Calculated properties

When Sr₃YbNiO₆ (C2/c, monoclinic) is calculated with r2SCAN+U, the density is 6.48 g/cm³ and the energy above competing phases is -3 meV/atom. We ran r2SCAN on Nb2Mn4FeB2 (Pmmn) and found that its magnetic moment is 0.0 μB/atom. We ran r2SCAN on Lu₂Tl (P6₃/mmc, hexagonal) and found that its formation energy is -0.3 eV/atom. When Nb₄C₂Te₃ (P6̄m2, hexagonal) is calculated with PBE, the volume is 20 Å³/atom. When NaMnF₄ (R3̄, rhombohedral) is calculated with PBE, the largest atomic moment is 3.12 μB, the magnetisation is 0.53 T and the lead of parallel spins over the best other order is 3 meV per magnetic atom. Measurements on NaMnF4 (P21/c) find an ordered moment of 3.5 μB (for Mn, 4 K, neutron powder diffraction). We ran r2SCAN on LiScZrO4 (Pmc21) and found that its density is 4.12 g/cm³. We ran r2SCAN on CrO₂ (chromium(IV) oxide) (I4̄2d, tetragonal) and found that its largest atomic moment is 1.61 μB, its magnetisation is 0.46 T and its lead of parallel spins over the best other order is 22 meV per magnetic atom. When CrO2 (P42/mnm) is measured, the saturation magnetisation is 0.647 T (298 K). When Ca5H (R-3m) is calculated with r2SCAN+rVV10, the density is 1.66 g/cm³, the cohesive energy is 2.32 eV/atom and the states at Fermi level is 0.80 per eV per atom.